Calculated properties

We ran PBE+D3(BJ) on ordered In₀.₇₅Ga₀.₂₅As (No. 160) (remark: doubtful: it includes the strain energy of another functional's geometry) and found that its formation energy is -0.18 eV/atom.
When AlCu₂Ni (No. 216) (P = 3 GPa) is calculated with DFT-PBE, the density of states within about 0.2 eV of the Fermi energy is 0.393 states/eV per atom and the average vF is 8.177 10⁵ m/s.
We ran DFT-PBE on GaInO₃ (No. 161) and found that its formation energy is -1.65 eV/atom.
When MoSSe (No. 164) is calculated with GW (G₀W₀@PBE) (remark: doubtful), the calculated minimum direct energy gap is 1.993 eV.
We ran PET-OMat-S (machine-learned potential) on InLuLi₂I₆ (No. 225) and found that its volume is 49.0 Å3/atom.
When 4H-silicon carbide (No. 186) (initial structure: P63mc, variant 2) is calculated with DFT-PBE (remark: doubtful: it includes the strain energy of another functional's geometry), the formation energy is -0.25 eV/atom. When it is measured, the formation enthalpy is -66.6 kJ/mol, or -0.345 eV/atom (4H).
We ran DFT-PBEsol on MoCrN₂ (No. 25) (in the unit cell of WMoN₂) and found that its net magnetization is 0.26 μB per atom.
When a two-dimensional crystal of Pt₂TiS₂Se₄ (uniaxial ε = +1% along the shortest lattice translation) is calculated with GFN1-xTB (tight binding), the hole effective mass (harmonic mean over directions) is 0.868 m₀, the strain energy is 0.456 meV/atom and the uniaxial stress (tension positive) is 0.410 N/m.
We ran PET-OMat-S (machine-learned potential) on ordered AlP₀.₅As₀.₅ (No. 8) and found that its volume is 22.1 Å3/atom.
When a two-dimensional crystal of gallium(II) telluride (isotropic in-plane strain of +2%) is calculated with HSE06@PBE, the calculated bandgap energy is 1.95 eV.
When TiAl₄C₄ (No. 164) is calculated with DFT-PBEsol, the density of states within about 0.4 eV of the Fermi energy is 0.141 states/eV per atom.
We ran DFT-PBEsol on hcp rhenium (ε_biax = +0.75% in the (0001) plane) and found that its a-axis lattice constant is 2.772 Å, its unit cell dimension c is 4.418 Å, its crystal density is 21.04 g/cm3, its ⟨dNN⟩ is 2.728 Å, its d_min(Re–first shell) is 2.728 Å and its longest Re bond length in the first coordination shell is 2.772 Å. In experiments on unstrained Re (hcp, P63/mmc), a = 2.761, c = 4.458 Å (293 K) and the density is 21200 kg/m³.
We ran DFT-PBEsol on Hf2ZrMoN4 (P3m1) (+1.6% uniaxial strain along [11-20]) and found that its avg. transverse strain εT is -0.354 %.
We ran DFT-PBEsol on Nb₃TiCN₃ (No. 123) (ε_biax = +1% in the (001) plane) and found that its volume is 10.5 Å3/atom.
We ran DFT-r2SCAN on nickeline (nickel arsenide) (No. 194) ((101̄0) biaxial strain, ε∥ = +2%, ε⊥ = 0) and found that its density of states within about 0.2 eV of the Fermi energy is 0.523 states/eV per atom, its average vF is 5.817 10⁵ m/s, its strain energy is 10.37 meV/atom and its direction-averaged in-plane stress σip (positive for tension) is 5.714 GPa.
We ran HSEsol on Heusler SnFe₂Ti (shear strain of +3.38% between the [001] and [110] directions) and found that its calculated bandgap energy is 1.39 eV.
We ran PBEsol+SOC on KMgBi (P4/nmm) and found that its formation energy is -0.48 eV/atom.
When Co₂VTiSi₂ (No. 11) (ε_biax = +1% in the (001) plane) is calculated with DFT (LDA), the strain energy is 2.656 meV/atom and the direction-averaged in-plane stress σip (positive for tension) is 3.657 GPa.
When InAgAu₂ (No. 38) is calculated with r2SCAN+rVV10, the density of states within about 0.2 eV of the Fermi energy is 0.299 states/eV per atom.
We ran EAM (force field) on Ni₃Co₃Fe₂ (No. 99) and found that its volume is 11.2 Å3/atom.
When ordered In₀.₂₅Al₀.₇₅N (No. 156) (uniaxial strain ∥ [0001]: -1.2%) is calculated with HSE06@PBE, the calculated minimum direct energy gap is 2.694 eV.
We ran MACE-MPA-0 (machine-learned potential) on Fe3Co2Mn (Cmmm) and found that its shear modulus (VRH average) is 85.59 GPa, its polycrystalline Young's modulus (Hill) is 218.6 GPa, its Voigt-Reuss-Hill Poisson ratio ν_VRH is 0.277, its longitudinal acoustic velocity (polycrystalline average) is 5.824 km s⁻¹, its polycrystalline transverse sound velocity is 3.233 km s⁻¹ and its θD from elastic constants is 474.9 K.
We ran DFT-PBE on HfSnPb₂O₆ (No. 160) (uniaxial strain ∥ [112̄0]: -4.5%, transverse dimensions constant) and found that its electron effective mass m* is 0.34 m₀.
We ran GW (G₀W₀@PBEsol) on stannic oxide (No. 164) and found that its calculated minimum direct energy gap is 3.224 eV. In experiments on SnO2 (rutile, P42/mnm), the band gap is 3.8 eV (powder, UV-vis-NIR diffuse reflectance).
We ran DFT-PBE on BVO4 (I-4) (at 6 GPa) and found that its volume is 11.8 Å3/atom.
When AlZnEuP₂ (No. 11) (uniaxial strain ∥ [010]: +2.25%) is calculated with DFT-PBE, the net magnetization is 1.40 μB per atom.
We ran RPBE on LuAlO3 (Cm) (remark: doubtful: it includes the strain energy of another functional's geometry) and found that its formation energy is -2.82 eV/atom.
When In₂Au (No. 225) is calculated with PW91+SOC, the volume is 24.8 Å3/atom. In experiments on it, the volume is 22.91 Å³/atom (diffraction).
When CuPt-ordered Ga₀.₅Al₀.₅As (uniaxial strain ∥ [0001]: -1.5%) is calculated with DFT-PBEsol, the frequency of the lowest Γ-point optical mode (negative values denote imaginary frequencies) is 60.62 cm⁻¹.
When MnIr (No. 123) (ε_biax = +2.4% in the (001) plane) is calculated with DFT-PBEsol, the a-axis lattice constant is 2.728 Å, the unit cell dimension c is 3.504 Å, the crystal density is 15.74 g/cm3, the ⟨dNN⟩ is 2.606 Å, the d_min(Ir–first shell) is 2.606 Å and the longest Ir bond length in the first coordination shell is 2.728 Å. Measurements on unstrained MnIr (P4/mmm) find a = 2.726, c = 3.643 Å (diffraction).
When antiperovskite AlGd₃C is calculated with DFT-PBE, the a-axis lattice constant is 4.938 Å, the crystal density is 7.044 g/cm3 and the ⟨dNN⟩ is 2.674 Å.
We ran DFT-r2SCAN on C15 Pd₂Ca (No. 227) (P = 12 GPa) and found that its calculated bandgap energy is 0.00 eV.